Computed values

Q: What does MS1 give for LaNaOSe (P4/nmm, tetragonal)?
A: The calculated direct band gap is 3.470 eV.

Task: estimate the GLLB-SC result for SiGeN2O (P1) (+1.5% biaxial strain in the (001) plane, other dimensions held).
Answer: calculated direct band gap 5.695 eV

Task: estimate the DD-r²SCANH result for SrMg₂O₃ (Immm, orthorhombic).
Answer: calculated direct band gap 6.633 eV

Q: What does mTASK give for Cd₃In₂GaP₃Se₃ (Cm, monoclinic) (-0.8% (010) biaxial strain)?
A: The calculated direct band gap is 1.871 eV.

Q: What does PBEsol0 give for LaYO₄ (P1, triclinic) ((010) plane strained biaxially by +4.5%, remaining dimensions unchanged)?
A: The calculated direct band gap is 5.348 eV, the ΔE vs. the undeformed cell is 40.42 meV atom⁻¹ and the average in-plane normal stress (+ tensile, − compressive) is 9.310 GPa.

Q: What does mTASK give for Sr₂CdSe₂F₂ (P-4m2, tetragonal)?
A: The calculated direct band gap is 3.765 eV.

Task: estimate the CAM-B3LYP result for Sc₃In₃Al₂N₈ (P2/m, monoclinic) (-1% uniaxial strain parallel to [010]).
Answer: calculated direct band gap 6.359 eV

Task: estimate the r2SCAN meta-GGA result for SrZrN2 (R-3m) (+1.2% biaxial strain in the (0001) plane).
Answer: calculated direct band gap 1.123 eV

Task: estimate the TM result for YLuV₂Se₈ (I-4, tetragonal) (-0.75% (001) biaxial strain).
Answer: calculated direct band gap 0.189 eV

Q: What does HSE06 hybrid DFT give for Rb₂SrCd₂S₄ (C2/m, monoclinic) (+2% (001) biaxial strain)?
A: The calculated direct band gap is 2.659 eV.

Q: What does MN12-L give for CaZn₇O₈ (P3m1, trigonal) (+2.25% (10-10) biaxial strain)?
A: The calculated direct band gap is 0.880 eV.

Task: estimate the HSE06 hybrid DFT result for layered hexagonal MgMoN₂ (under +6.75% shear between [0001] and [11-20]).
Answer: calculated direct band gap 2.341 eV

Q: What does TM give for ZrSSe (R-3m, rhombohedral)?
A: The calculated direct band gap is 1.338 eV.

Task: estimate the DD-RSH-CAM result for ScAlCO (P6₃mc, hexagonal) (+1.6% [1-100] uniaxial strain, lateral dimensions fixed).
Answer: calculated direct band gap 3.666 eV

Q: What does HSE06 hybrid DFT give for rock salt CdS?
A: The calculated direct band gap is 2.588 eV.
As measured, CdS (P63mc) has a band gap of 2.58 eV (at 1.3 K).

Task: estimate the HSE06 hybrid DFT result for CsRb2NbSe3Te (Cm) (+1% uniaxial strain along [010]).
Answer: calculated direct band gap 2.626 eV